Calculated properties

We ran vdW-DF-cx on Hf₂SnSiO₈ (space group Pmm2, No. 25) (remark: doubtful) and found that its directionally averaged hole effective mass (harmonic mean) is 2.286 m_e. We ran DFT-r2SCAN on the neutral Pd self-interstitial (Pdᵢ) in PdNiSi₂ (space group P2₁/m, No. 11) (32-atom supercell, elemental reference states) (remark: doubtful: it includes the strain energy of another functional's geometry) and found that its energy of formation is -0.1 eV. When hexagonal diamond Si (space group P6₃/mmc, No. 194) is calculated with DFT-PBE, the mean atomic volume is 20 Å3/atom. Experimentally, Si (Fd-3m) has a volume of 20.02 Å³/atom (diffraction). We ran DFT-r2SCAN on InGa₃As₂Sb₂ (space group P3m1, No. 156) and found that its mean atomic volume is 27 Å3/atom. When a neutral Co antisite on the Al site (CoAl) in Co₂AlO₄ (space group Imma, No. 74) (28-atom host supercell) is calculated with DFT-PBE, the mean radial shift ⟨Δr⟩ of the defect's first neighbours (negative if inward) is 0.017 Å and the maximum atomic displacement in the host lattice is 0.027 Å. We ran RPBE on the (110) surface plane of xenotime-type ScPO₄ (4.7-Å-thick slab) and found that its calculated band gap is 4.1 eV. When bulk ScPO4 (I41/amd) is measured, the optical gap is 7.5 eV (powder, exciton peak in VUV luminescence excitation spectrum). We ran DFT (LDA) on Cd₂TiSnO₆ (space group R3, No. 146) (remark: doubtful: it includes the strain energy of another functional's geometry) and found that its formation energy from the elements is -2.1 eV per atom. When the (101̄1) surface plane of PdIr (space group R3̄m, No. 166) (9.4-Å-thick slab) is calculated with RPBE (remark: doubtful: it includes the strain energy of another functional's geometry), the γ_surf is 1.9 J/m2. We ran DFT-PBEsol on Pb₃CdSn₂Te₆ (space group Cmmm, No. 65) and found that its calculated band gap is 0.0 eV. We ran PBE+D3 on a nanosheet of Janus SnSSe (space group P3m1, No. 156) (3 ML) and found that its m_e* is 0.35 m_e. When Cd₂Mg₃ZnO₆ (space group P1, No. 1) is calculated with MACE-MPA-0 (machine-learned potential), the S-wave velocity of the polycrystalline material is 2.599 km s⁻¹ and the Debye characteristic temperature from elastic data is 363.6 K. When the (112̄0) surface plane of MgSnN₂ (space group P3m1, No. 156) (3.4-Å-thick slab) is calculated with DFT-PBEsol, the mean nearest-neighbour distance is 1.959 Å, the z_max − z_min of the slab's atomic positions is 1.834 Å and the minimum interatomic distance is 1.943 Å. When a neutral vacant Y site (VY) in beta-Y₂Si₂O₇ (33-atom host supercell) is calculated with DFT-PBE, the net spin magnetic moment per cell is 3 Bohr magnetons and the maximum site-projected spin moment is 0.270 Bohr magnetons. We ran PBE+D3(BJ) on a sheet of CdHgCl4 (space group C2/m) (1 layer) and found that its electron affinity (EA) is 4.9 eV. When a slab cut parallel to the (0001) plane of Ir₂Ni (approx. thickness: 13 Å, orientation: {111} (parent cubic basis), substitution: Ru for outermost Ir) is calculated with RPBE (remark: doubtful), the DOS within ~0.2 eV of E_F is 1.584 states/eV per atom and the maximum site-projected spin moment is 0.000 Bohr magnetons. When a sheet of TaAsCl (space group R3m) (1 layer) is calculated with PBE+D3(BJ), the calculated band gap is 0.0 eV. We ran PET-OMat-S (machine-learned potential) on a neutral vacant Zr site (VZr) (site 2 of 6) in YHfZr₂ (space group P3m1, No. 156) (48-atom supercell, elemental reference states) and found that its energy of formation is 2.3 eV. When the (112̄0) surface plane of Cr₂SbTe (space group P6̄m2, No. 187) (4.0-Å-thick slab) is calculated with DFT-PBEsol, the mean nearest-neighbour distance is 2.662 Å, the z_max − z_min of the slab's atomic positions is 2.833 Å and the minimum interatomic distance is 2.659 Å. When Pb₂Bi₂Te₅ (space group P3̄m1, No. 164) is calculated with r2SCAN+rVV10, the a is 4.455 Å and the unit cell dimension c is 18.43 Å. Experimentally, Pb2Bi2Te5 (P-3m1) has a = 4.46, c = 17.5 Å (hexagonal). We ran HSE06@PBE on the (010) surface plane of AlGa₃N₄ (space group Cm, No. 8) (4.8-Å-thick slab) and found that its calculated band gap is 2.5 eV. As measured, Al0.25Ga0.75N (alloy) has an optical gap of 4.2 eV (film, nanostructure, 10 K, approximate absorption edge, waveguide layer in GaN quantum dot heterostructure, photoluminescence excitation). We ran MACE-MPA-0 (machine-learned potential) on a neutral vacant P site (VP) in CdSnPAs (space group R3m, No. 160) (28-atom supercell, elemental reference states) and found that its energy of formation is 0.4 eV. We ran DFT-r2SCAN on the (001) surface plane of α-cristobalite SiO₂ (8.9-Å-thick slab) and found that its calculated band gap is 4.1 eV. In the lab, bulk SiO2 (α-quartz, P3121) shows a band gap of 8.9 eV. When a nanosheet of 1T-TiSe₂ (4 ML) is calculated with DFT-r2SCAN, the work function φ is 5.5 eV. When As incorporated on the S sublattice (AsS) in ZnS (space group R3m, No. 160) (-1% biaxial strain in the (111) plane, 1/16 doping) is calculated with DFT-PBE (remark: doubtful: it includes the strain energy of another functional's geometry), the substitution energy is 2.7 eV.